1. monoclinic ordered Ga0.75Al0.25P0.75As0.25 (Cm, monoclinic), [010] axis strained uniaxially by +3%: DFT-PBEsol computed E_gap 1.10 eV
2. smithsonite (ZnCO3) (R-3c), at 5 GPa: DFT-PBE computed E_gap 3.74 eV
3. hexagonal SSeTa (P-6m2, hexagonal): RPBE computed E_gap 0.00 eV; vs experimental value: SSeTa (1T, P-3m1): band gap 0 eV (a metal, no gap)
4. Sc2Ge2S5 (P-3m1): GW (G₀W₀@PBE) computed E_gap 1.26 eV
5. tetragonal Nb2O6Sr (P4/mmm, tetragonal), +2.25% equibiaxial strain in (001), other strain components zero: HSE06@PBE computed E_gap 3.37 eV; vs experimental value: unstrained Nb2O6Sr (P21/c): band gap 4.18 eV (powder, UV-vis diffuse reflectance absorption edge)
6. ScCdInO4 (R3m), at 6 GPa: DFT-PBE computed E_gap 1.33 eV
7. hexagonal ordered W0.5Mo0.5Se2 (P-6m2, hexagonal): GW (G₀W₀@PBE) computed E_gap 1.20 eV; vs experimental value: W0.5Mo0.5Se2 (monolayer, P63/mmc): optical gap 1.57 eV (monolayer, 300 K, photoluminescence)
8. orthorhombic HfMgNb2 (Pmm2, orthorhombic), external pressure of 8 GPa: revPBE computed E_gap 0.00 eV
9. trigonal CdHgSe3Zn (P3m1, trigonal): DFT-PBE computed E_gap 0.00 eV
10. monoclinic HfPtS2Te2 (Pm, monoclinic), (001) biaxial strain, ε = -2%: r2SCAN+rVV10 computed E_gap 0.00 eV
11. trigonal ordered GaSe0.5S0.5 (P3m1, trigonal), (0001) biaxial strain, ε = -1.5%: optB88-vdW computed E_gap 1.34 eV
12. trigonal AlGa2N3 (P3m1, trigonal): r2SCAN+D3(BJ) computed E_gap 2.86 eV; vs experimental value: AlGa2N3 (alloy, P63mc): band gap 4.09 eV (film, photoluminescence peak)
13. triclinic CuF12FeRh2 (P-1, triclinic): HSEsol (remark: doubtful: the gap is so narrow that the bands may be crossed or inverted) computed E_gap 0.13 eV
14. vacancy-ordered double perovskite K2PtBr6 (Fm-3m): revPBE computed E_gap 1.35 eV
15. orthorhombic ordered SnS0.25Se0.75 (Pmmm, orthorhombic), at the lattice parameters of Cd4SSe3: r2SCAN+rVV10 (remark: doubtful: so small a gap may close between the k-points) computed E_gap 0.08 eV; vs experimental value: unstrained SnS0.25Se0.75 (alloy, Pnma): band gap 0.94 eV (300 K)
16. MgZnSe2 (R3m): DFT-PBEsol computed E_gap 1.57 eV
17. Mg2SSe (P-4m2), +1.6% uniaxial strain along [001]: GW (G₀W₀@PBE) computed E_gap 4.24 eV
18. quartz (O2Si) (P3_221, trigonal), [1-100] axis strained uniaxially by +1.5%: DFT-HSE06 computed E_gap 7.56 eV; vs experimental value: unstrained O2Si (quartz, P3121): band gap 9.0 eV (approximate)
19. trigonal HfNbTe6Zr (P3m1, trigonal): vdW-DF2 computed E_gap 0.00 eV
20. orthorhombic HfNb3O8 (Immm, orthorhombic), -2.4% equibiaxial strain in (001), other strain components zero: DFT-r2SCAN computed E_gap 0.00 eV
21. trigonal ordered Ge0.5Sn0.5S1.5Se0.5 (P3m1, trigonal), at the lattice parameters of ZrSnS3Se: DFT (LDA) (remark: doubtful: the gap is so narrow that the bands may be crossed or inverted) computed E_gap 0.11 eV
22. orthorhombic ordered Sn0.5Ge0.5O2 (Cmmm, orthorhombic), applied [100]–[001] shear of +1.5%: DFT-PBE (remark: doubtful: the result may owe much to the strain of another method's geometry) computed E_gap 1.03 eV
23. PX-phase O3PbTi, (110) biaxial strain, ε = -1.5%: PBE0 computed E_gap 4.47 eV
24. monoclinic Cl3Si (C2/m, monoclinic), applied [010]–[100] shear of +6.75%: r2SCAN+rVV10 computed E_gap 5.36 eV
25. monoclinic AgCl4Sb (C2/m, monoclinic), +3% equibiaxial strain in (100), other strain components zero: PBE0 computed E_gap 3.46 eV
26. trigonal ordered AlSe0.5S0.5 (P3m1, trigonal), (0001) biaxial strain, ε = +0.8%: DFT (LDA) computed E_gap 1.08 eV
27. monoclinic ordered Ge0.25Si0.75O2 (C2, monoclinic): mBJ computed E_gap 7.23 eV
28. rhombohedral Cd3Mn2Te5 (R-3m, rhombohedral), [11-20] axis strained uniaxially by +2.25%: DFT-PBE (remark: not the ground state) computed E_gap 0.00 eV
29. CaAl2Si2-type As2BaCd2: DFT-HSE06 computed E_gap 0.87 eV; vs experimental value: band gap 0.73 eV (powder, photoluminescence)
30. cubic AuCuGaLi (F-43m, cubic): DFT-PBEsol computed E_gap 0.00 eV
31. monoclinic ordered In0.5Ga0.25Al0.25N (Cm, monoclinic): GW (G₀W₀@PBE) computed E_gap 1.22 eV
32. hexagonal Ge2Pt3SiTa3 (P-6, hexagonal), at the lattice parameters of Ta3Co3Ge2Si: DFT-PBEsol computed E_gap 0.00 eV